First-principles data

## B2NP (space group Pmc21)
HSE06 hybrid DFT results
V/N: 8.6 Å³/atom

## IrNiCu₄Ag (space group Cm, No. 8)
MACE-MPA-0 (machine-learned potential) results
V/N: 13.1 Å³/atom

## Hf₃S₂SeTe₃ (space group Cm, No. 8)
r2SCAN+D3(BJ) results
V/N: 27.6 Å³/atom

## KLaS₂ (space group R-3m, No. 166)
SevenNet-0 (machine-learned potential) results
V/N: 29.4 Å³/atom
experimental value: volume 28.79 Å³/atom (300 K, diffraction)

## IrNi₅Zn₄ (space group P4/mmm, No. 123)
GGA-PBEsol results
V/N: 11.6 Å³/atom

## AlP₃ (space group R-3m, No. 166)
PET-OMAD-S (machine-learned potential) results
V/N: 16.4 Å³/atom

## InBiS₂ (space group Cm, No. 8)
rVV10 results
V/N: 27.8 Å³/atom

## YMoN3 (space group P21/m)
HSE06 hybrid DFT results
V/N: 15.2 Å³/atom

## BaSrO2 (space group P4/mmm)
r2SCAN meta-GGA results
V/N: 19.4 Å³/atom

## Hf4InGaC2 (space group C2/m)
PET-OMat-S (machine-learned potential) results
V/N: 17.2 Å³/atom

## AgCu (space group P4/mmm, No. 123)
EAM (force field) results
V/N: 14.8 Å³/atom

## Y₆BSe₃S₂ (space group C2/m, No. 12)
r2SCAN meta-GGA results
V/N: 22.4 Å³/atom

## PtPdZn4 (space group C2/m)
PET-MAD-S 1.6 (machine-learned potential) results
V/N: 14.1 Å³/atom

## Sr₂Li₂CuAgO₄ (space group C2, No. 5)
GGA-PBEsol results
V/N: 14.2 Å³/atom

## LaY₃Te₄O₄ (space group C2, No. 5)
r2SCAN meta-GGA results
V/N: 21.5 Å³/atom

## Ta₂Pt (space group I4/mcm, No. 140)
PET-MAD-S 1.6 (machine-learned potential) results
V/N: 17.7 Å³/atom

## NbPtGe (space group Pnma, No. 62)
HSE06 hybrid DFT results
V/N: 15.9 Å³/atom

## LiYS2 (space group R-3m)
WC results
V/N: 19.7 Å³/atom

## Rh₃Al (space group I4/mmm, No. 139)
r2SCAN meta-GGA results
V/N: 13.7 Å³/atom

## Ti10ON (space group P-1)
r2SCAN+rVV10 results
V/N: 14.8 Å³/atom

## Al₅NP₃As (space group Imm2, No. 44)
r2SCAN meta-GGA results
V/N: 18.4 Å³/atom

## RuAsS (space group P2₁, No. 4)
r2SCAN meta-GGA results
V/N: 16.3 Å³/atom

## SnGe3C6 (space group R3m)
r2SCAN+rVV10 results
V/N: 11.7 Å³/atom

## MgTeMoO6 (space group P21212)
rVV10 results
V/N: 13.4 Å³/atom
experimental value: volume 13.12 Å³/atom (296 K, diffraction)